In the lab, unstrained BaF2 (Fm-3m) shows a smallest direct gap of 11.0 eV (far-UV reflectance). According to DFT-PBE, BaF2 (space group Fm-3m) (on the lattice of PbF2) has a computed direct band gap of 7.381 eV. At the DFT (r2SCAN) level, Nb3W (space group P4/mmm) shows a θD from the mean sound velocity of 227.8 K. At the DFT-PBEsol level, MgLi7 (space group P-6m2) shows a mass per unit volume of 0.756 g/cm3, a mean nearest-neighbour distance of 3.024 Å, a length of lattice vector a of 6.065 Å, a unit-cell parameter c of 5.022 Å, a mean interatomic distance between magnesium and its 12 nearest neighbouring atoms of 3.046 Å and a mean interatomic distance between lithium and its 12 nearest neighbouring atoms of 3.047 Å. According to r²SCAN+rVV10, B2NP (space group Amm2) has a volume of 10.6 Å³ per atom. At the DFT-PBEsol level, zircon-type LuVO4 (space group I41/amd) shows a c44 of 46.51 GPa, a Poisson's ratio (Hill) of 0.334, a vL (polycrystal) of 5.905 km/s, a S-wave velocity of the polycrystalline material of 2.947 km/s and a θD from the mean sound velocity of 421.9 K. In experiments on LaScO3 (Pnma), the volume is 13.31 Å³/atom (diffraction). At the rev-vdW-DF2 level, lanthanum scandium oxide (space group P-6m2) shows a volume of 18.6 Å³ per atom. According to PET-OMAD-S (machine-learned potential), wurtzite aluminium nitride (-2% (0001) biaxial strain) has an energy relative to the unstrained structure of 12.39 meV per atom and a direction-averaged in-plane stress σip (positive for tension) of -9.721 GPa. At the PET-OMAD-S (machine-learned potential) level, CdPb2S3 (space group P-3m1) shows a VRH shear modulus G of 23.23 GPa, an isotropic Young's modulus in the Voigt–Reuss–Hill (VRH) scheme of 61.97 GPa, a c11 of 88.09 GPa, a c12 of 47.19 GPa, a c13 of 50.47 GPa and a c33 of 86.46 GPa. At the PBE+SOC level, AgPt (space group I4_1/amd) shows a DOS near EF (about ±0.2 eV) of 0.610 states/eV per atom and an average electron speed at the Fermi level of 2.819 10⁵ m/s. According to PET-OMAD-S (machine-learned potential), AgYSb2 (space group P4/nmm) has a VRH shear modulus G of 34.88 GPa, an isotropic Young's modulus in the Voigt–Reuss–Hill (VRH) scheme of 89.89 GPa, a c11 of 120.5 GPa, a c12 of 57.52 GPa, a c13 of 53.84 GPa and a c33 of 80.75 GPa. According to DFT-PBE, Zn2CdS3 (space group I-4m2) has a volume of 22.0 Å³ per atom. Measurements on CaCO3 (R-3c) find a thermal conductivity of 3.2 W/(m K) (313 K, Colora Thermoconductometer), a thermal conductivity of 4.64 W/(m K) (in the basal plane, 273 K) and a thermal conductivity of 5.4 W/(m K) (calcite, along c, 300 K). According to PET-OMAD-S (machine-learned potential), calcite CaCO3 (space group R-3c) has a κl,avg (300 K) of 3.058 W/mK, an in-plane (⊥ c) lattice thermal conductivity at 300 K of 2.967 W/mK, a phonon thermal conductivity along the c-axis at 300 K of 3.240 W/mK and a directionally averaged lattice thermal conductivity at 300 K without isotope scattering of 3.072 W/mK. At the DFT-PBEsol level, TaMoN2 (space group Imm2) shows a lowest Γ-point phonon frequency excluding acoustic modes (imaginary reported as negative) of 200.5 cm^-1, an EPC constant λ of 0.528 and an electron mean free path at 300 K of 5.645 nm. In the lab, unstrained InN (P63mc) shows a volume of 15.39 Å³/atom (diffraction). According to PET-MAD-S 1.6 (machine-learned potential), w-indium mononitride (+3.6% [11-20] uniaxial strain) has a volume of 15.7 Å³ per atom. At the DFT-PBEsol level, ScAgSe2 (space group P-3m1) (-0.75% biaxial strain in the (0001) plane) shows an ε⊥ (normal to the (0001) plane) of 0.694 %. Experimentally, ScB2 (P6/mmm) has a formation enthalpy of -307 kJ/mol (298 K, solute-solvent drop calorimetry). According to PET-MAD-S 1.6 (machine-learned potential), AlB2-type scandium diboride has a formation energy from the elements of -0.93 eV per atom.